Task: estimate the r2SCAN+SOC result for ZrTaSe2Te2 (P2/m) (remark: doubtful: it includes the strain energy of another functional's geometry).
Answer: formation energy -0.92 eV per atom

Task: estimate the PBE+D3(BJ) result for WVS4 (R3m).
Answer: density 5.990 g/cm³, mean distance to the nearest neighbour 2.372 Å, lattice constant a 3.150 Å, lattice constant c 35.13 Å and mean distance from the V site to its 6 nearest neighbours 2.341 Å

Task: estimate the DFT-PBE result for Sr₂SnZrS₂O₄ (No. 87) (remark: doubtful: it includes the strain energy of another functional's geometry).
Answer: formation energy -2.10 eV per atom

Task: estimate the DFT-PBE result for Na₂TaNbO₆ (No. 146) ((0001) in-plane biaxial strain of +1.5%).
Answer: lattice constant a 5.627 Å, lattice constant c 13.71 Å, density 5.511 g/cm³, mean distance to the nearest neighbour 2.040 Å, shortest distance from Ta to its first shell of neighbours 1.920 Å and longest distance from Ta to its first shell of neighbours 2.107 Å

Q: What does DFT-PBEsol give for KMgLaH6 (P3m1) (remark: doubtful)?
A: The mean electron effective mass is 0.82 electron masses.

In the lab, unstrained NbC (Fm-3m) shows a volume of 11.16 Å³/atom (diffraction).
Q: What does DFT-PBEsol give for cubic NbC ((001) in-plane biaxial strain of -2.4%)?
A: The volume is 10.5 Å³ per atom.

Task: estimate the DFT-PBE result for Al3As2PO12 (C2) (-1.6% uniaxial strain along [001]).
Answer: energy relative to the unstrained cell 0.997 meV/atom and uniaxial stress, positive in tension -1.130 GPa

Q: What does LAK give for ScInSiGeO₇ (No. 5) (ordered C2 structure with 0% unlike-atom pairs) (remark: doubtful: it includes the strain energy of another functional's geometry)?
A: The formation energy is -2.74 eV per atom.